Computed values

Cr$_{7}$Ge [Pm$\bar{3}$]
functional: HSE
V/N: 11 Å3/atom

BaSe$_{2}$ [I4/mcm]
functional: PET-MAD-S 1.6 (machine-learned potential)
V/N: 32 Å3/atom
measured: BaSe2 (C2/c): volume = 33.10 Å³/atom (diffraction)

Nb4GePN2 [P-6m2]
functional: PET-OMat-S (machine-learned potential)
V/N: 14 Å3/atom

Sr2Mo4Si3GeC2 [I4mm]
functional: r²SCAN
density of states within about 0.4 eV of the Fermi energy: 0.428 states/eV per atom
highest Gamma-point phonon wavenumber of the calculated cell: 704.1 cm⁻¹
ΔE$_{mix}$ vs. P4/mmm SrMo$_{2}$Si$_{2}$C and P4/mmm SrMo$_{2}$Ge$_{2}$C: -1.097 meV atom⁻¹

Al$_{4}$PAs$_{3}$ [P$\bar{4}$m2]
functional: PET-OMAD-S (machine-learned potential)
elastic constant C$_{44}$: 48.78 GPa
isotropic Poisson ratio (VRH): 0.277
H$_{V}$ (empirical estimate): 5.615 GPa
polycrystalline longitudinal sound velocity: 5.958 km s⁻¹
polycrystalline transverse sound velocity: 3.311 km s⁻¹
Debye temperature derived from elastic moduli: 390.3 K

HfCuP [P$\bar{6}$m2]
functional: GGA-PBEsol
elastic constant C$_{33}$: 241.4 GPa
elastic constant C$_{44}$: 117.8 GPa
isotropic Poisson ratio (VRH): 0.276
polycrystalline longitudinal sound velocity: 5.378 km s⁻¹
polycrystalline transverse sound velocity: 2.993 km s⁻¹
Debye temperature derived from elastic moduli: 407.2 K

scheelite-type BaWO$_{4}$ [I4$_{1}$/a], +1.2% shear strain between [110] and [001]
functional: HSE
calculated energy band gap: 6.4 eV

ilmenite-type MgTiO$_{3}$
functional: PET-OMat-S (machine-learned potential)
V/N: 11 Å3/atom
measured: volume = 10.25 Å³/atom (diffraction)